Calculated properties

r²SCAN run on Pb4GeS5 in I4, -0.8% (001) biaxial strain finished: calculated band gap = 0.83 eV
r²SCAN run on Rb3NiH6 in Fm-3m finished: formation energy = -0.17 eV/atom
GW (G₀W₀@r2SCAN) run on InZnI3 in C2/m finished: calculated smallest direct gap = 4.129 eV, median energy of the optical transitions = 6.739 eV
optB86b-vdW run on Ta2MnSe4 in C2/m, up-up-down spin configuration finished: net magnetic moment = 0.22 μB/atom
HSE06+D3(BJ) run on ZrTaSe2Te2 in P-3m1 finished: lowest optical phonon at the zone centre (negative if imaginary) = 36.67 cm⁻¹
SCAN+rVV10 run on C2Cl4N3P in Cmcm, -0.5% biaxial strain in the (001) plane (remark: doubtful) finished: mean electron effective mass = 4.92 m_e
AM05 run on Pt3Ni in P4/mmm finished: net magnetic moment = 0.37 μB/atom
MACE-MPA-0 (machine-learned potential) run on ScInO3 in P2/m finished: lowest optical phonon at the zone centre (negative if imaginary) = -133.9 cm⁻¹
TPSS run on TiMoNiAl5 in Pmm2 (remark: doubtful: it includes the strain energy of another functional's geometry) finished: formation energy = -0.35 eV/atom
mBEEF run on B2 VRu in Pm-3m, started as CsCl type finished: density of states within about 0.2 eV of the Fermi level = 1.551 states/eV per atom, mean Fermi velocity = 3.268 10⁵ m/s
vdW-DF-C09 run on CrFCl2 in Immm, +1% (001) biaxial strain finished: largest spin moment on one atom = 2.868 μB, energy relative to the unstrained cell = 2.060 meV/atom, mean in-plane stress, positive in tension = 1.841 GPa
PET-MAD-S 1.6 (machine-learned potential) run on CdTe in P6_3/mmc, under 4 GPa finished: volume = 31.1 Å³/atom; vs measured: CdTe (F-43m) at ambient pressure: volume 34.01 Å³/atom (diffraction)
HSE run on Li4MnVP3O12 in P1 finished: calculated band gap = 2.56 eV
HSE run on monoclinic BaBiO3 in C2/m finished: volume = 16.4 Å³/atom; vs measured: volume 16.35 Å³/atom (diffraction)
HSE06+D3 run on Be2F3I in Cm, [010] axis strained by +1.5%, remaining dimensions unchanged finished: calculated smallest direct gap = 6.046 eV, energy relative to the unstrained cell = 1.172 meV/atom, uniaxial stress, positive in tension = 1.536 GPa
DFT-LDA run on Sc3Sn in Pm-3m finished: bulk modulus = 76 GPa